{"compound": "NbAlN2 (niobium aluminum nitride)", "space_group": "P-3m1, No. 164", "system": "under biaxial strain of -2.4% in the (0001) plane", "method": "r2SCAN", "lowest optical phonon frequency at Γ (imaginary shown as negative) [cm⁻¹]": 236.2}
{"compound": "B1 HfN", "system": "(001)-plane biaxial strain: -2.4%, cell clamped out of plane", "method": "PET-OMat-S (machine-learned potential)", "lowest optical phonon frequency at Γ (imaginary shown as negative) [cm⁻¹]": 480.5}
{"compound": "LaYO3 (lanthanum yttrium oxide)", "space_group": "P3m1, No. 156", "method": "PBEsol", "lowest optical phonon frequency at Γ (imaginary shown as negative) [cm⁻¹]": 119.6, "average electronic part of the relative permittivity": 4.708}
{"compound": "Al2AsSb", "space_group": "P-4m2", "method": "LDA", "lowest optical phonon frequency at Γ (imaginary shown as negative) [cm⁻¹]": 74.22}
{"compound": "wurtzite SiGe", "space_group": "P63mc", "system": "-0.75% uniaxial strain along [1-100]", "method": "LDA", "lowest optical phonon frequency at Γ (imaginary shown as negative) [cm⁻¹]": 71.98}
{"compound": "Al2NP", "space_group": "R3m", "system": "+1% uniaxial strain along [1-100], other dimensions held", "method": "LDA", "lowest optical phonon frequency at Γ (imaginary shown as negative) [cm⁻¹]": 154.0}
{"compound": "Zn4SeTe3", "space_group": "P3m1, No. 156", "method": "SevenNet-l3i5 (machine-learned potential)", "lowest optical phonon frequency at Γ (imaginary shown as negative) [cm⁻¹]": 33.04}
{"compound": "rock-salt LaAs", "system": "under biaxial strain of -3.6% in the (001) plane", "method": "PBE", "lowest optical phonon frequency at Γ (imaginary shown as negative) [cm⁻¹]": 84.78}
{"compound": "MgSnN2 (magnesium tin nitride)", "space_group": "R3m, No. 160", "system": "under uniaxial strain of +2% in the [0001] direction", "method": "PBE", "lowest optical phonon frequency at Γ (imaginary shown as negative) [cm⁻¹]": 122.0}
{"compound": "CdHg2S3 (cadmium mercury sulfide)", "space_group": "P3m1, No. 156", "method": "Stillinger-Weber (force field)", "lowest optical phonon frequency at Γ (imaginary shown as negative) [cm⁻¹]": 49.44}
{"compound": "C15 HfV2", "method": "PET-MAD-S 1.6 (machine-learned potential)", "lowest optical phonon frequency at Γ (imaginary shown as negative) [cm⁻¹]": -53.51}
{"compound": "SnGeSeTe", "space_group": "R3m, No. 160", "system": "+3% strain along [0001], no Poisson relaxation", "method": "LDA", "lowest optical phonon frequency at Γ (imaginary shown as negative) [cm⁻¹]": 65.31}
{"compound": "KSn2AsBr2", "space_group": "P-6m2, No. 187", "system": "sheared by +3.6% between the [0001] and [11-20] axes", "method": "PBEsol", "lowest optical phonon frequency at Γ (imaginary shown as negative) [cm⁻¹]": 45.86}
{"compound": "InN (indium nitride)", "space_group": "F-43m, No. 216", "system": "+3% strain along [110], no Poisson relaxation", "method": "PBE", "lowest optical phonon frequency at Γ (imaginary shown as negative) [cm⁻¹]": 409.1}
{"compound": "CdSiP2 chalcopyrite", "method": "r2SCAN", "lowest optical phonon frequency at Γ (imaginary shown as negative) [cm⁻¹]": 69.37}
{"compound": "CdHgSe2 (cadmium mercury selenide)", "space_group": "P-4m2, No. 115", "method": "PBEsol", "lowest optical phonon frequency at Γ (imaginary shown as negative) [cm⁻¹]": 26.14}
{"compound": "MgPdO2 (magnesium palladium oxide)", "space_group": "R-3m, No. 166", "system": "same cell size and shape as MgNiO2", "method": "MACE-MPA-0 (machine-learned potential)", "lowest optical phonon frequency at Γ (imaginary shown as negative) [cm⁻¹]": 120.4}
{"compound": "PbSrHfTiO6", "space_group": "F-43m", "method": "MACE-MPA-0 (machine-learned potential)", "lowest optical phonon frequency at Γ (imaginary shown as negative) [cm⁻¹]": -122.4}
{"compound": "beta1-Ni3Si", "system": "under biaxial strain of +1.2% in the (111) plane", "method": "GFN1-xTB (tight binding)", "lowest optical phonon frequency at Γ (imaginary shown as negative) [cm⁻¹]": -72.64}
{"compound": "LiY3Pd2Mg2 intermetallic", "space_group": "R-3m, No. 166", "method": "PET-OMat-S (machine-learned potential)", "lowest optical phonon frequency at Γ (imaginary shown as negative) [cm⁻¹]": 61.70}
{"compound": "Al2O3", "space_group": "R-3", "system": "+2% uniaxial strain along [0001]", "method": "PBEsol", "lowest optical phonon frequency at Γ (imaginary shown as negative) [cm⁻¹]": 271.7, "average electronic part of the relative permittivity": 3.157, "static refractive index n(0) averaged over directions": 1.777, "birefringence Δn (ne − no)": -0.034, "experimental value": "unstrained Al2O3 (corundum, R-3c): size of the birefringence 0.008 (ruby and sapphire varieties); unstrained Al2O3 (phase not stated): electronic permittivity 3.1 (square of refractive index); unstrained Al2O3 (sapphire, R-3c): refractive index 1.76 (birefringent)"}
{"compound": "HfSeTe", "system": "freestanding sheet", "method": "PBEsol", "lowest optical phonon frequency at Γ (imaginary shown as negative) [cm⁻¹]": 90.25}
{"compound": "AlBN2", "space_group": "Cm, No. 8", "system": "under biaxial strain of -0.8% in the (100) plane", "method": "PBEsol", "lowest optical phonon frequency at Γ (imaginary shown as negative) [cm⁻¹]": 236.0, "average electronic part of the relative permittivity": 4.957}
{"compound": "Sr3HfTiO7", "space_group": "I4mm", "method": "SevenNet-l3i5 (machine-learned potential)", "lowest optical phonon frequency at Γ (imaginary shown as negative) [cm⁻¹]": -182.8}
{"compound": "ZrSc3N4 (zirconium scandium nitride)", "space_group": "Pm-3m, No. 221", "method": "r2SCAN", "lowest optical phonon frequency at Γ (imaginary shown as negative) [cm⁻¹]": 235.4}
{"compound": "Ti3YN", "space_group": "Pm-3m", "method": "SevenNet-l3i5 (machine-learned potential)", "lowest optical phonon frequency at Γ (imaginary shown as negative) [cm⁻¹]": 62.53}
{"compound": "ScHO2", "space_group": "Cmc21", "method": "rev-vdW-DF2", "lowest optical phonon frequency at Γ (imaginary shown as negative) [cm⁻¹]": 171.3}
{"compound": "Pd2Si (palladium silicide)", "space_group": "Fm-3m, No. 225", "system": "under biaxial strain of +1.5% in the (001) plane", "method": "PBE", "lowest optical phonon frequency at Γ (imaginary shown as negative) [cm⁻¹]": 168.1}
{"compound": "Pt2BeGe", "space_group": "Fm-3m", "method": "PBEsol", "lowest optical phonon frequency at Γ (imaginary shown as negative) [cm⁻¹]": 90.91}
{"compound": "Pb2ZrTiO6", "space_group": "Pmm2", "method": "PBE", "lowest optical phonon frequency at Γ (imaginary shown as negative) [cm⁻¹]": 45.31, "average electronic part of the relative permittivity": 6.144, "static refractive index n(0) averaged over directions": 2.479, "experimental value": "PbZr0.5Ti0.5O3 (alloy, P4mm): refractive index 2.54 (film, ellipsometry at 633 nm); PbZr0.5Ti0.5O3 (perovskite, P4mm): electronic permittivity 5.64 (film, spectroscopic ellipsometry)"}
{"compound": "RbOH", "space_group": "Cmcm, No. 63", "system": "under biaxial strain of -2% in the (001) plane", "method": "PET-OMat-S+D3(BJ) (machine-learned potential)", "lowest optical phonon frequency at Γ (imaginary shown as negative) [cm⁻¹]": -329.2}
{"compound": "beta-Ti3Au", "system": "under biaxial strain of +1.6% in the (001) plane", "method": "vdW-DF-C09", "lowest optical phonon frequency at Γ (imaginary shown as negative) [cm⁻¹]": 101.2}